When PuB6 (Pm-3m) is measured, the volume is 10.14 Å³/atom (diffraction). We ran r2SCAN on cubic PuB6 (No. 221) and found that its mean atomic volume is 9.9 Å³ per atom.

When Ni2GeF8 (C2/m) is calculated with r²SCAN+rVV10, the mean atomic volume is 12.6 Å³ per atom.